Simulation summary

With r2SCAN, we obtain for MnAl2 in Fddd (remark: doubtful) a volume per atom of 14.1 A^3/atom.
Calculations on Cu2LiSe4Ta in P-42m, No. 111 with r2SCAN yield a volume per atom of 25.2 A^3/atom.
Calculations on Ba6O8Ti in Fm-3m, No. 225 with SevenNet-l3i5+D3(BJ) (machine-learned potential) yield a volume per atom of 20.6 A^3/atom.
With PBEsol, we obtain for Ru2RhCo2Al5 in Pm a volume per atom of 12.5 A^3/atom.
With PBEsol, we obtain for V7W6 in R-3m, No. 166 a volume per atom of 14.3 A^3/atom.
Calculations on AgAs4Ba2Cu2Li in P-4m2, No. 115 with HSE03 yield a volume per atom of 21.3 A^3/atom.
With r2SCAN, we obtain for GeLi3 in Immm, No. 71 a volume per atom of 14.7 A^3/atom.
With r2SCAN+D3(BJ)-ATM, we obtain for ordered In0.6Ga0.4P in Imm2, No. 44 a volume per atom of 23.2 A^3/atom.
With r2SCAN, we obtain for ordered Mg0.25Cd0.25Hg0.5Te0.125Se0.875 in I4mm, No. 107 a volume per atom of 23.6 A^3/atom.
With r2SCAN, we obtain for Ti2Pt2In in P4/mbm a volume per atom of 17.1 A^3/atom.
With PBEsol, we obtain for ordered SrZr0.5Ti0.5O3 in Fm-3m, No. 225 a volume per atom of 12.9 A^3/atom.
Calculations on Co3Ti4W in P4/mmm, No. 123 with PBEsol yield a volume per atom of 13.4 A^3/atom.
Calculations on AsBrClPSr4 in P2/m, No. 10 with PET-OMAD-S (machine-learned potential) yield a volume per atom of 30.5 A^3/atom.
Calculations on C2MoU in Pnma, No. 62 with r2SCAN yield a volume per atom of 12.5 A^3/atom. Experimentally, it has a volume of 12.54 Å³/atom (diffraction).
Calculations on IrZnIn2 in P63/mmc with PBEsol yield a volume per atom of 18.1 A^3/atom.
Calculations on Au6Cu5Ni in Immm, No. 71 with PET-OMat-S (machine-learned potential) yield a volume per atom of 14.8 A^3/atom.
Calculations on CaCl2HgO2Sn in Cm, No. 8 with HSE06 yield a volume per atom of 20.6 A^3/atom.
Calculations on distrontium iridium tetroxide (Sr2IrO4) in I4/mmm, No. 139 with MACE-MPA-0 (machine-learned potential) yield a volume per atom of 14.3 A^3/atom. As measured, Sr2IrO4 (I41/acd) has a volume of 13.89 Å³/atom (diffraction).
With MACE-MPA-0 (machine-learned potential), we obtain for LaRhScSi2 in I-4m2, No. 119 a volume per atom of 19.6 A^3/atom.
Calculations on ordered Sc0.5Al0.25In0.25N in Pm, No. 6 with GAM yield a volume per atom of 14.0 A^3/atom.
Calculations on Br6CuPd in C2/m, No. 12 with rev-vdW-DF2 yield a volume per atom of 26.8 A^3/atom.
With PET-OMat-S (machine-learned potential), we obtain for ordered Ba0.5Ca0.5MgPH in Imma, No. 74 a volume per atom of 20.1 A^3/atom.
Calculations on tetragonal strontium hafnate with MS-B86bl yield a volume per atom of 13.9 A^3/atom.
Calculations on Cs4Tl4Te4SeS in P-1 with r2SCAN yield a volume per atom of 43.3 A^3/atom.